## BiKCsF₆ (P3m1, #156)
mBEEF results
calculated band gap: 0.00 eV

## AlGa₂PAs₂ (Cm, #8)
GW (G₀W₀@r²SCAN) results
calculated band gap: 2.13 eV

## MgKCsSe₂ (I4̄m2, #119)
optB88-vdW results
calculated band gap: 1.53 eV

## Ba₂HFCl₂ (P4̄m2, #115)
HSE06 results
calculated band gap: 5.09 eV

## wurtzite cadmium selenide, uniaxial [112̄0] strain of -2.25%
DD-r²SCANH results
calculated band gap: 1.59 eV
measured: unstrained CdSe (hexagonal, P63mc): band gap 1.74 eV

## ordered NI₀.₅Br₀.₅Cl (P1̄, #2)
r²SCAN+D3(BJ) results
calculated band gap: 1.71 eV

## Hf2ZrGeO8 (I-42m)
HISS results
calculated band gap: 6.97 eV

## Al₂InN₃ (I4̄m2, #119), under uniaxial strain of +3% in the [110] direction, other dimensions fixed
PBEsol results
calculated band gap: 1.53 eV

## CaRuO3 (Cmcm)
MGGAC results
remark: doubtful: a missing or small moment may come from starting with too little spin, or none
calculated band gap: 0.00 eV
measured: CaRuO3 (Pnma): band gap 0 eV (a metal, no gap)

## lanthanum lutetium oxide (Pnma, #62)
HSEsol results
calculated band gap: 6.25 eV
measured: optical gap 5.6 eV (at an unstated temperature, on a single crystal)

## Pd₇Te (Fm3̄m, #225)
vdW-DF3-opt1 results
calculated band gap: 0.00 eV

## Au₂C (P6₃/mmc, #194), at the lattice parameters of Au₂B
HSE06 results
calculated band gap: 0.00 eV

## Sr₄SbBiO (I4mm, #107)
HSEsol results
calculated band gap: 1.52 eV

## Ga₄N₃As (P3m1, #156)
optB86b-vdW results
calculated band gap: 0.00 eV

## YTeI (P4/nmm, #129)
HSEsol results
calculated band gap: 1.42 eV

## TaCo2Al (Fm-3m), -2.25% uniaxial strain along [110]
PBEsol+SOC results
calculated band gap: 0.00 eV

## wurtzite indium(III) nitride (P6₃mc, #186), (101̄0) in-plane biaxial strain of -1.5%
PBE0 results
calculated band gap: 1.30 eV
measured: unstrained InN (P63mc): band gap 0.7 eV (photoluminescence)

## ordered NbW₀.₅Mo₀.₅C₂ (P3m1, #156)
r²SCAN-L results
calculated band gap: 0.00 eV

## Mg2ZnO3 (Immm), +3.6% shear strain between [010] and [100]
DD-RSH-CAM results
calculated band gap: 6.40 eV

## IrTiGe (F4̄3m, #216)
LAK results
calculated band gap: 0.00 eV
measured: IrTiGe (Pnma): band gap 0 eV (a metal, no gap)

## ordered MgGe₂S₁.₅Se₁.₅ (Cm, #8)
GW (G₀W₀@r²SCAN) results
calculated band gap: 0.84 eV

## InBi₂S₄Cl (C2/m, #12)
DD-RSH-CAM+SOC results
calculated band gap: 2.28 eV

## Ca2CdSbBi (Cmc21), on the lattice of Ca2MgSbBi
PBEsol results
calculated band gap: 0.00 eV

## Al₄Y₅La (P4/mmm, #123)
r2SCAN results
calculated band gap: 0.00 eV

## Al₆PAs₃Sb₂ (P4̄m2, #115)
PBEsol results
calculated band gap: 0.78 eV

## ZnIr₃Y₂ (R3̄m, #166)
PBEsol results
calculated band gap: 0.00 eV

## SnBaLi₂Te₂Se₂ (Fmm2, #42), at the lattice parameters of Li₂SrSnTe₂Se₂
PBEsol results
calculated band gap: 0.90 eV

## Ni3Zn3Ga (R-3m)
rev-vdW-DF2 results
calculated band gap: 0.00 eV

## B1 hafnium monocarbide, under uniaxial strain of +1.5% in the [110] direction, other dimensions fixed
revTPSS results
calculated band gap: 0.00 eV

## ZrIrSb (F-43m), on the lattice of ZrIrBi
LDA results
calculated band gap: 1.36 eV
measured: unstrained ZrIrSb (F-43m): optical gap 1.9 eV (diffuse reflectance)

## ordered In₀.₅Ga₀.₅Se (P3m1, #156)
LDA results
calculated band gap: 0.32 eV

## Al₃Ni₆TiTa₂ (Immm, #71)
HSE06 results
calculated band gap: 0.00 eV